Computed values

[GGA-PBEsol] rhombohedral Ba₂BiTaO₆, at 6 GPa: cell volume per atom = 15.0 Å³ per atom
[GGA-PBEsol] LiNbO3-type ZnGeO₃ (R3c, No. 161): cell volume per atom = 9.6 Å³ per atom
[r²SCAN] TiNi2Al (Fm-3m), +0.8% biaxial strain in the (001) plane: cell volume per atom = 12.6 Å³ per atom
[r²SCAN] Ni₅In₂Pb (I4/mmm, No. 139): cell volume per atom = 14.4 Å³ per atom
[PET-MAD-S 1.6+D3(BJ) (machine-learned potential)] C48H20Cl4 (P-1) (remark: doubtful: the cell isn't fully relaxed): cell volume per atom = 10.6 Å³ per atom; vs measured: volume = 10.75 Å³/atom (200 K, diffraction)
[r²SCAN] Ti₄TaAl₅ (P4/mmm, No. 123), -0.8% biaxial strain in the (001) plane: cell volume per atom = 16.0 Å³ per atom
[Stillinger-Weber (force field)] Cd2Zn3Se3Te2 (R3m), at 0.5 GPa: cell volume per atom = 26.6 Å³ per atom
[GGA-PBEsol] MnCo3Ga2 (P-3m1), +2.4% uniaxial strain along [1-100]: cell volume per atom = 11.4 Å³ per atom
[GGA-PBEsol] BaVSSe₂ (Amm2, No. 38), no spin: cell volume per atom = 22.7 Å³ per atom
[OFR2] PdSi (P6₃/mmc, No. 194), at 3 GPa: cell volume per atom = 15.2 Å³ per atom; vs measured: PdSi (Pnma) at ambient pressure: volume = 14.65 Å³/atom (diffraction)
[GGA-PBEsol] Fe2Si (P-3m1), no spin: cell volume per atom = 10.2 Å³ per atom
[r²SCAN] Ga₄AlSb₅ (Cm, No. 8), +0.75% uniaxial strain along [0001]: cell volume per atom = 29.1 Å³ per atom
[r²SCAN] Y3Pd2Mg (P4/mmm): cell volume per atom = 23.4 Å³ per atom
[r²SCAN] alpha-Fe2O3 (R-3c), at 2.5 GPa (remark: doubtful: the run may have ended in a false, metastable or unconverged electronic or spin state): cell volume per atom = 8.6 Å³ per atom; vs measured: Fe2O3 (R-3c) at ambient pressure: volume = 10.09 Å³/atom (diffraction)
[GGA-PBEsol] NbMoCo (Cm, No. 8), at 5 GPa: cell volume per atom = 14.1 Å³ per atom
[r²SCAN] Ba₂CoCuN₂ (Pmmm, No. 47): cell volume per atom = 19.2 Å³ per atom